Computed values

TASK gives spinel magnesium orthogermanate (-2% (001) biaxial strain) a theoretical smallest direct gap of 5.463 eV. When Mg2GeO4 (spinel, Fd-3m) is measured, the optical gap is 5.1 eV (film, spectroscopic ellipsometry).
HSE06 hybrid DFT predicts that B1 strontium monoxide (+1% uniaxial deformation along [110], cell otherwise fixed) has a theoretical smallest direct gap of 4.873 eV. In the lab, SrO (Fm-3m) shows a smallest direct gap of 5.79 eV (at X, at an unstated temperature, by optical measurements, on a single crystal).
AM05 gives thortveitite (Sc2Si2O7) (C2/m) (at 12 GPa) a theoretical smallest direct gap of 4.842 eV.
DSH+SOC predicts that monoclinic LuY3Ba4O10 (Cm) (-2% (010) biaxial strain) has a theoretical smallest direct gap of 5.463 eV.
RS-DDH gives rhombohedral SnCs2S2O8 (R-3m) a theoretical smallest direct gap of 6.678 eV.
rev-vdW-DF2 predicts that hexagonal AgF2H (P63/mmc) (under +3% shear between [1-100] and [0001]) has a theoretical smallest direct gap of 1.408 eV.
LDA (VWN) gives 3R-MoS2 (R3m) (-1% uniaxial strain along [1-100]) a theoretical smallest direct gap of 1.839 eV.
HISS+SOC gives tetragonal Al4GaN2P3 (I-4m2) (+1.6% (001) biaxial strain, out-of-plane dimension fixed) a theoretical smallest direct gap of 1.080 eV, an energy relative to the unstrained cell of 7.403 meV/atom and a mean in-plane stress, positive in tension of 4.609 GPa.
DD-r2SCANH gives hexagonal lanthanum sesquioxide (P-3m1) (+1.6% (10-10) biaxial strain) a theoretical smallest direct gap of 6.122 eV. Measurements on La2O3 (C-form, Ia-3) find an optical gap of 5.6 eV (film, onset of strong absorption, UV absorption edge).
evGW0@r2SCAN gives Cd3HgTe4 (R3m) (+1.5% uniaxial strain along [1-100]) a theoretical smallest direct gap of 0.936 eV. In the lab, Cd0.75Hg0.25Te (alloy, F-43m) shows an optical gap of 1.03 eV (film, electrodeposited, annealed at 300 C, optical absorption).
HSE06 hybrid DFT gives hexagonal BaAs (P-62m) (with the lattice vectors of BaSb) a theoretical smallest direct gap of 1.105 eV.
r2SCAN+D3(BJ) predicts that At2Br (C2) has a theoretical smallest direct gap of 1.126 eV.
HSE06 hybrid DFT predicts that rhombohedral MgCaSe2 (R-3m) has a theoretical smallest direct gap of 3.611 eV.
HSE06 hybrid DFT gives Al3BP3As (Pmm2) (+1% biaxial strain in the (001) plane, other dimensions held) a theoretical smallest direct gap of 1.532 eV.
HSE06 hybrid DFT predicts that tetragonal ScBa2O3F (P4/nmm) has a theoretical smallest direct gap of 5.248 eV.
HSE06 hybrid DFT gives tetragonal SnBeLi2Se4 (I-4) a theoretical smallest direct gap of 2.842 eV.